Simulation summary

trigonal strontium magnesium nitride SrMg₂N₂ in P3̄m1; r2SCAN; calculated smallest direct gap: 2.42 eV
hexagonal rubidium nickel iron fluoride RbNiFeF₆ in P6̄m2; r2SCAN; calculated smallest direct gap: 1.20 eV
orthorhombic CuSbSCl₂ in Cmcm; HSE06+D3; calculated smallest direct gap: 1.49 eV; ρ_calc: 4.68 g/cm³; signed distance to the hull of all other phases (positive above): 38 meV atom⁻¹
monoclinic H₂SO₄ in C2/c; r2SCAN+D4; calculated smallest direct gap: 7.36 eV
triclinic Mn₄AsCl₅ in P1̄; r2SCAN+U+rVV10; calculated smallest direct gap: 2.76 eV
orthorhombic lithium aluminum selenide LiAlSe₂ in Pna2₁; HSE06; calculated smallest direct gap: 4.22 eV; vs observed: band gap = 3.6 eV (powder, optical band gap)
tetragonal potassium magnesium arsenide KMgAs in P4/nmm; HSE06; calculated smallest direct gap: 1.98 eV
LaZr2F11 in Ibam; PBE0; calculated smallest direct gap: 9.15 eV; ρ_calc: 3.99 g/cm³; signed distance to the hull of all other phases (positive above): -12 meV atom⁻¹
orthorhombic niobium vanadium oxide NbVO₄ in Pnc2; r2SCAN+rVV10; calculated smallest direct gap: 0.46 eV
Na3As-type Rb₃Sb; HSE06; calculated smallest direct gap: 0.77 eV; vs observed: Rb3Sb (β, Fm-3m): band gap = 1.0 eV
monoclinic lithium niobium oxide Li₃NbO₄ in P2₁/m; HSE06; calculated smallest direct gap: 6.88 eV
orthorhombic Rb₂SiAs₂ in Ibam; HSE06; calculated smallest direct gap: 2.19 eV
BeTeO4 in I-4; HSE06; calculated smallest direct gap: 5.18 eV; ρ_calc: 3.61 g/cm³
tetragonal cesium magnesium antimonide CsMgSb in P4/nmm; r2SCANh; calculated smallest direct gap: 1.65 eV; ρ_calc: 4.23 g/cm³
trigonal rubidium platinum carbide Rb₂PtC₂ in P3̄m1; r2SCAN+rVV10; calculated smallest direct gap: 1.22 eV
K2MgZnP2 in P-4m2; HSEsol; calculated smallest direct gap: 1.79 eV; ρ_calc: 2.76 g/cm³; signed distance to the hull of all other phases (positive above): 9 meV atom⁻¹
triclinic Li₂BeH(NH₂)₃ in P1; HSE06; calculated smallest direct gap: 5.63 eV; ρ_calc: 1.06 g/cm³
tetragonal Ca₃BN₃ in P4/mmm; PBE; calculated smallest direct gap: 0.60 eV
monoclinic yttrium silver oxide Y₄Ag₄O₉ in Cm; r2SCAN; calculated smallest direct gap: 0.71 eV
rhombohedral rubidium lead bromide RbPbBr₃ in R3̄; HSE06; calculated smallest direct gap: 4.40 eV
orthorhombic Hf₃GeO₈ in Pca2₁; HSE06; calculated smallest direct gap: 5.29 eV; ρ_calc: 9.54 g/cm³; signed distance to the hull of all other phases (positive above): 46 meV atom⁻¹
rhombohedral Mg₃SeO₆ in R3; HSE06; calculated smallest direct gap: 4.76 eV
monoclinic OH₂Br₂Cl₂ in Cm; HSE06; calculated smallest direct gap: 3.50 eV
Sc2S3-type Lu₂Se₃; HSE06; calculated smallest direct gap: 2.09 eV